We ran HISS on the trigonal CrI6TlV(11-20) surface in P312 (film 14.2 angstroms in thickness) and found that its net spin moment is 0.67 μB per atom.
When the (001) surface of ReCr2O6 in P42/mnm (9.0 Å film) is calculated with r2SCAN+rVV10, the net spin moment is 0.78 μB per atom.
When the (10-10) surface of Zr3CoAl3Sn2 in P-62m (18.1 Å film) is calculated with DFT-r2SCAN, the net spin moment is 0.11 μB per atom.
We ran DFT-PBEsol on tetragonal As2CuU in P4/nmm and found that its net spin moment is 0.53 μB per atom. In the lab, it shows a saturation moment per atom of 0.3175 μB (single crystal, magnetisation).